DFT results

SevenNet-l3i5 (machine-learned potential) gives Nb6NiAg [Pm-3, no. 200] (remark: without LO-TO splitting) a top optical phonon of 252 cm⁻¹.

PBEsol gives AuSnBi [Fddd, no. 70] a lattice constant a of 5.741 Å, a lattice constant b of 9.581 Å, a lattice constant c of 21.38 Å, a density of 11.86 g/cm³ and a mean distance to the nearest neighbour of 2.948 Å.

PBEsol predicts that CsTl2NbTe4 [I-42m, no. 121] has a hole mass (harmonic mean over directions) of 0.445 m_e.

PET-MAD-S 1.6 (machine-learned potential) gives Rb2Cd2AsBi [P4mm, no. 99] an elastic constant C44 of 10.97 GPa, a Poisson's ratio (Hill average) of 0.248, a longitudinal speed of sound in a polycrystal of 2.617 km/s, a transverse speed of sound in a polycrystal of 1.515 km/s and an elastic Debye temperature of 156.5 K.

LDA predicts that Fr2KScCl6 [Fm-3m, no. 225] (with the lattice vectors of Fr2KAlCl6) has a calculated smallest direct gap of 3.967 eV.

r2SCAN gives Ru2CoAl4 [P4/mmm, no. 123] an energy of formation of -0.56 eV per atom.

r2SCAN+D3(BJ) gives C8H5ClN4 [P-1] (remark: doubtful) a mean electron mass of 2.31 electron masses.

PBEsol predicts that WMoRuCu [Pmm2, no. 25] has an energy of formation of 0.16 eV per atom.

r2SCAN gives Np2Rh2In [P4/mbm, no. 127] a net moment of 1.42 μB per atom.

PBEsol gives MnFe [C2/m, no. 12] a lattice constant a of 8.836 Å, a lattice constant b of 2.438 Å, a lattice constant c of 4.242 Å, a density of 9.171 g/cm³, a mean distance to the nearest neighbour of 2.380 Å and a β of the conventional cell of 118.6 °.

r2SCAN+rVV10 predicts that H2Ca2O3 [P-3m1, no. 164] (uniaxial strain ε = -0.8% along [11-20]) has a median energy of the optical transitions of 10.47 eV, an energy relative to the unstrained cell of 0.372 meV/atom and a uniaxial stress, positive in tension of -0.976 GPa.

PET-OMat-S (machine-learned potential) gives SrTiIrAl [F-43m, no. 216] a lowest optical phonon at the zone centre (negative if imaginary) of 104.8 cm⁻¹.

HSE06 predicts that HgV2O6 [Amm2, no. 38] has a density of 4.126 g/cm³, a mean distance to the nearest neighbour of 1.776 Å, a lattice constant a of 5.182 Å, a lattice constant b of 6.010 Å, a lattice constant c of 10.30 Å and a mean distance from the Hg site to its 5 nearest neighbours of 2.301 Å.

MN12-SX predicts that PbSi3 [P3m1, no. 156] has a calculated band gap of 0.00 eV.

HSE06 gives Cu3Au-type PtCu3 (+3% axial strain along [110] at fixed cross-section) (remark: doubtful) a mean Fermi velocity of 8.531 10⁵ m/s.

rVV10 gives C40H60N2O6 [P-1] (at 1 GPa) a calculated smallest direct gap of 1.192 eV. In the lab, C40H60N2O6 (P-1) shows an optical gap of 1.91 eV (film, optical absorption).

CHGNet 0.3.0 (machine-learned potential) predicts that ordered GaAs0.4Sb0.6 [R3m, no. 160] (biaxially strained by +0.75% in the (0001) plane) has an energy relative to the unstrained cell of 0.428 meV/atom and a mean in-plane stress, positive in tension of 0.341 GPa.

PET-OMat-S (machine-learned potential) gives Au5NiSb [P4/mmm, no. 123] a lowest optical phonon at the zone centre (negative if imaginary) of 40.79 cm⁻¹.

PET-OMat-S+D3(BJ) (machine-learned potential) gives Ca3GeO [Imma, no. 74] (+2% axial strain along [100] at fixed cross-section) an energy relative to the unstrained cell of 3.219 meV/atom and a uniaxial stress, positive in tension of 2.459 GPa.

PET-MAD-S 1.6 (machine-learned potential) predicts that BaGaCuS3 [Cmcm, no. 63] has a bulk modulus of 62 GPa.

PBEsol predicts that Na2MnSnSe4 [I-4, no. 82] (uniaxial strain ε = -2.4% along [001]) has a volume of 27.9 Å³ per atom.

r2SCAN gives Nb4Al3 [I4/mmm, no. 139] (biaxially strained by +3% in the (001) plane) a volume of 18.0 Å³ per atom.

CAM-B3LYP gives Zn3SiO2F6 [P-3m1, no. 164] a calculated smallest direct gap of 8.480 eV.

r2SCAN predicts that CuAu-I ordered InGaAs2 [P-4m2] has an elastic constant C33 of 100.6 GPa, an elastic constant C44 of 46.85 GPa, a Poisson's ratio (Hill average) of 0.262, a Vickers hardness (empirical estimate) of 5.521 GPa, a longitudinal speed of sound in a polycrystal of 4.568 km/s and a transverse speed of sound in a polycrystal of 2.594 km/s.